Simulation summary

According to SCAN, double perovskite La2FeCoO6 (R-3, No. 148) has a calculated band-gap energy of 1.1 eV.
According to HISS, CrV3P4 (Pm) (on the lattice of CrMn3P4) has a calculated band-gap energy of 0.0 eV.
At the HSE06 level, trigonal MoPd3Si5 (P3m1, No. 156) (same cell size and shape as MoNi3Si5) shows a calculated band-gap energy of 0.0 eV.
According to LDA, SrSnO3 (Imma) has a calculated band-gap energy of 1.8 eV. Measurements on SrSnO3 (Pnma) find a band gap of 3.9 eV (powder, 295 K, UV-Vis-NIR reflectance).
According to N12-SX, As2SSe2 (R-3m) has a calculated band-gap energy of 0.9 eV. Experiment gives As2SSe2 (amorphous) an optical gap of 1.94 eV.
At the GAM level, orthorhombic BaNb2O6 (Pmma, No. 51) shows a calculated band-gap energy of 1.8 eV. Experiment gives BaNb2O6 (C2221) a band gap of 3.77 eV (powder, diffuse reflectance).
At the r2SCAN level, Cr2GaN MAX phase shows a calculated band-gap energy of 0.0 eV.
At the SOGGA11 level, tetragonal MgScGa6 (P4/mmm, No. 123) shows a calculated band-gap energy of 0.0 eV.